DFT results

## olivine NiLiPO₄
HSEsol results
calculated least direct gap: 5.50 eV
expt.: optical gap 5.1 eV (powder, main absorption edge in diffuse reflectance)

## Al₂Ca₃Si₃O₁₂ garnet
r2SCAN+rVV10 results
volume: 10.3 Å³/atom
expt.: volume 10.38 Å³/atom (205 K, diffraction)

## B1 KI
vdW-DF-cx results
isotropic shear modulus: 6.23 GPa
isotropic Young's modulus: 15.8 GPa
isotropic Poisson's ratio: 0.268
elastic constant C11: 29.8 GPa
elastic constant C12: 2.1 GPa
elastic constant C13: 2.1 GPa
expt.: shear modulus 6 GPa, Young's modulus 14 GPa, Poisson's ratio 0.3, C11 27 GPa (single crystal, 298 K), C12 4.3 GPa (cubic, single crystal, 298 K)

## rock-salt NaBr [#225]
r2SCAN+rVV10 results
longitudinal speed of sound: 3.62 km/s
transverse speed of sound: 2.09 km/s
Debye temperature: 232 K
expt.: longitudinal speed of sound 3.33 km/s (298 K), transverse speed of sound 1.912 km/s (rock salt, 300 K, Hill average of single-crystal elastic constants, ultrasonic pulse), Debye temperature 225 K (from elastic constants at 4.2 K)

## paramelaconite (Cu₄O₃)
PBEsol results
formation energy: -0.50 eV/atom

## orthorhombic Ba₂SmInSe₅ (barium samarium indium selenide) [#36], using the r2SCAN-rVV10 relaxed structure
an optimally tuned hybrid results
remark: 4f levels left out
calculated least direct gap: 2.54 eV

## orthorhombic Pb₃B₃O₁₀N [#62]
HSE06 results
calculated least direct gap: 4.57 eV

## cubic MnIrSn intermetallic [#216]
r2SCANh results
formation energy: -0.38 eV/atom

## hcp Hf [P63/mmc]
r2SCANh results
Debye temperature: 270 K
expt.: Debye temperature 254 K

## SeCl4 [C2/c]
vdW-DF3-opt2 results
calculated least direct gap: 2.74 eV

## orthorhombic FeSe₂
OFR2 results
isotropic shear modulus: 102 GPa
isotropic Young's modulus: 243 GPa
isotropic Poisson's ratio: 0.197
elastic constant C11: 246 GPa
elastic constant C12: 51.8 GPa
elastic constant C13: 92.7 GPa

## eulytite (Bi₄Si₃O₁₂)
PBEsol results
volume: 14.3 Å³/atom
expt.: volume 14.28 Å³/atom (diffraction)

## B33 HfPt [Cmcm]
r2SCAN results
lattice constant a: 3.377 Å
lattice constant b: 10.305 Å
lattice constant c: 4.267 Å

## orthorhombic LaTe₃ (lanthanum telluride) [#63]
r2SCAN+D3 results
longitudinal speed of sound: 3.30 km/s
transverse speed of sound: 1.88 km/s
Debye temperature: 186 K
expt.: Debye temperature 180.4 K (single crystal, calorimetric, relaxation calorimetry)

## ferroelectric LiTaO3 [R3c]
MS2 results
volume: 10.4 Å³/atom
expt.: volume 10.56 Å³/atom (diffraction)

## gamma-WO₃
HSEsol results
calculated least direct gap: 2.72 eV
expt.: smallest direct gap 3.5 eV (direct optical gap, photoelectrochemical)